Computed values

At the r²SCAN+D3(BJ)-ATM level, Ag1 Nb1 Rb2 S4 in Fddd shows an average volume per atom of 29.2 Å3/atom. Measurements on Ag1 Nb1 Rb2 S4 (Fddd) find a volume of 29.60 Å³/atom (diffraction).

At the AM05 level, the (100) surface of NaAg2Cl3 in I4/mmm (3.9 Å film) shows a theoretical min. direct gap of 2.507 eV.

According to WC, the (11-20) surface of Pd2AsTe in P-6m2 (9.9 Å film) has a work function Φ of 4.76 eV.

According to r2SCAN, the point defect P<sub>Te</sub> (site 1 of 3) in Ge1 Te2 Y3 in C2/m (substitution level 1/12) has a density of electronic states g(E) within roughly 0.4 eV on either side of the Fermi level of 0.290 states/eV per atom.

At the r²SCAN+D3(BJ) level, a sheet of TiSn2TaS8 in P2/m (3 layers) shows a theoretical band gap of 0.00 eV.

According to PET-OMat-S (machine-learned potential), Co4 Pt1 Rh2 in R3m has a lowest optical phonon frequency at Γ (imaginary shown as negative) of 51.31 cm-1.

According to PBEsol, Cu1 Ir2 Nb1 in I4/mmm has a density of electronic states g(E) within roughly 0.4 eV on either side of the Fermi level of 0.615 states/eV per atom, an arithmetic mean of the Voigt and Reuss shear moduli of 114.1 GPa, an E<sub>Hill</sub> of 301.7 GPa, a stiffness matrix element C11 of 378.7 GPa, a stiffness matrix element C12 of 211.3 GPa and a stiffness matrix element C13 of 245.0 GPa.

According to PBEsol, a (001) surface slab of Co1 Ni1 (film thickness ca. 8 Å, Miller–Bravais indices {10-11} in the hexagonal parent, Ir substitution at the outermost Co positions) has a work function Φ of 5.52 eV.

At the PBEsol level, an ordered Ba<sub>0.75</sub>Sr<sub>0.25</sub>(11-20) slab in P-6m2 (8.6-Å-thick slab) (remark: doubtful) shows a density of electronic states g(E) within roughly 0.2 eV on either side of the Fermi level of 1.499 states/eV per atom.

According to r2SCAN, a Cu3 Ga3 Rh1(0001) slab in P6<sub>3</sub>/m (6.2-Å-thick slab) has a work function Φ of 4.71 eV.

According to BEEF-vdW, an In1 La5 Se4(100) slab in I4/m (9.7-Å-thick slab) has a density of electronic states g(E) within roughly 0.2 eV on either side of the Fermi level of 0.699 states/eV per atom.

According to r2SCAN, an Au3 In1 Mg4(10-10) slab in R-3m (5.4-Å-thick slab) (remark: doubtful: the cells may differ in a second way, such as a distortion that only some of them made, so their differences needn't come from the stated change) has a work function Φ of 4.00 eV.